DFT results

crystal; symmetry; system; theory; remark; result; experimental value
HfZrSn2S8; C2/m; -; DFT (r2SCAN); -; "mass density 4.459 g/cm3; mean NN distance 2.552 Å; average nearest-neighbor distance around Zr (CN = 6) 2.585 Å; average nearest-neighbor distance around Hf (CN = 6) 2.556 Å"; -
InAlSbBi; R3m; neutral Al-on-Sb antisite, 28-atom cell; DFT-PBE; -; "average outward relaxation of the first-neighbor shell around the defect -0.123 Å; largest displacement of a host atom 0.171 Å"; -
lanthanum bismuth gallium bromide La2BiGaBr3; #123; -; PET-OMAD-S (machine-learned potential); -; K_0 43 GPa; -
magnesium zinc sulfide MgZn3S4; #156; -; HSE06@PBE; -; "theoretical width of the largest electronic gap close to E_F 3.556 eV; theoretical HOMO-LUMO gap 3.556 eV"; Zn0.75Mg0.25S (alloy, P63mc): band gap 3.95 eV (film, 300 K, optical transmission)
Ga6P5As; #146; Si on the Ga site (Si(Ga)) (site 3 of 4), 1 in 12; DFT-PBEsol; doubtful: it includes the strain energy of another functional's geometry; substitution energy E_sub 1.2 eV; -
AlN; Fm-3m; (001) surface, 12.2 Å film; DFT (LDA); -; valence band maximum below the vacuum level 4.9 eV; AlN (P63mc): ionisation energy 9.5 eV (air-exposed epitaxial film, unchanged after sputter and anneal, synchrotron ARUPS)
omega-WB2; -; P on the B site (P(B)) (site 3 of 3), 1 in 32; DFT-PBEsol; -; substitution energy E_sub 4.5 eV; -
rhombohedral GeTe; -; As on the Te site (As(Te)), under +1% of biaxial strain in the (0001) plane, 1 in 16; DFT-PBEsol; -; "theoretical width of the largest electronic gap close to E_F 0.294 eV; theoretical HOMO-LUMO gap 0.000 eV"; undoped GeTe (distorted rock salt, R3m): band gap 0.6 eV